Calculated properties

KMgBO3 (C2/c) was studied in DFT (LDA), where its formation energy from the elements equals -2.7 eV atom⁻¹. Within DFT-r2SCAN, ZnSc₂GeN₄ (Pm, no. 6) is found to have a density of 4.544 g/cc, a mean nearest-neighbor separation of 1.946 Å, a lattice parameter a of 5.217 Å, a b-axis length of 3.336 Å, a c lattice constant of 5.962 Å and a β angle of the conventional unit cell of 90.17 degrees. Within DFT-PBEsol, Cs₄IrO₄ (C2/m, no. 12) is found to have a formation energy from the elements of -1.2 eV atom⁻¹. Within DFT-r2SCAN, K3InI4 (I4/mmm) (+3% uniaxial strain along [100], other dimensions held) is found to have a strain energy per atom of 3.483 meV atom⁻¹ and a longitudinal stress in uniaxial tension (+) or compression (−) of 0.782 GPa. Within DFT-PBEsol, smithsonite (ZnCO3) (R-3c) (-1% biaxial strain in the (11-20) plane) is found to have a frequency of the lowest Γ-point optical mode (negative values denote imaginary frequencies) of 144.3 cm^-1, a lattice thermal conductivity (κxx + κyy + κzz)/3 at room temperature of 5.393 W/(m K), a κL (⊥ c, 300 K) of 5.341 W/(m K), a phonon thermal conductivity along the c-axis at room temperature of 5.495 W/(m K) and a mean κ_lat of the monoisotopic crystal at room temperature of 5.473 W/(m K). In the lab, ZnCO3 (R-3c) shows a thermal conductivity of 3.47 W/(m K) (polycrystal, 308 K, Birch-type apparatus on machined disks). AgGaSe₂ (P-4m2, no. 115) (+0.8% uniaxial deformation along [110]) was studied in PET-OMat-S (machine-learned potential), where its strain energy per atom equals 0.145 meV atom⁻¹ and its longitudinal stress in uniaxial tension (+) or compression (−) equals 0.227 GPa. Mg₂CdZn₃O₆ (P3m1, no. 156) (-1.6% (10-10) biaxial strain) was studied in DFT (LDA), where its strain energy per atom equals 5.698 meV atom⁻¹ and its average in-plane stress (tensile positive) equals -5.970 GPa. Within DFT-HSE06, HfPt₂Au (I4/mmm, no. 139) is found to have a formation energy from the elements of -1.0 eV atom⁻¹. Co₃Ni (Pm-3m, no. 221) was studied in PET-OMat-S (machine-learned potential) (remark: without LO-TO splitting), where its highest phonon wavenumber at q = 0 (without LO–TO splitting) equals 251 cm^-1. Within DFT-r2SCAN, CdGeN₂ (I-42d, no. 122) is found to have a V/N of 13 Å3/atom. YAuAgIn (F-43m, no. 216) was studied in DFT-PBEsol, where its K0 equals 99 GPa. Within DFT-PBEsol, AgSn2Bi3 (Cc) is found to have an average DOS within approximately ±0.4 eV of the Fermi level of 0.235 states/eV per atom. Within LDA+U, NiO (R-3m, no. 166) is found to have a largest atomic spin magnetic moment of 1.670 μ_B. Experimentally, it has an ordered moment of 1.8 μB (NaCl type, rhombohedrally distorted, for Ni). La₂Co₂AlSi (P4mm, no. 99) was studied in DFT-PBEsol (remark: without LO-TO splitting), where its highest phonon wavenumber at q = 0 (without LO–TO splitting) equals 365 cm^-1. VCr₂ (C2/m, no. 12) was studied in r2SCAN+rVV10, where its V/N equals 12 Å3/atom. Within DFT-HSE06, ordered Mg₀.₅Hg₀.₅Si₀.₅Ge₀.₅As₂ (I-4, no. 82) is found to have a V/N of 24 Å3/atom.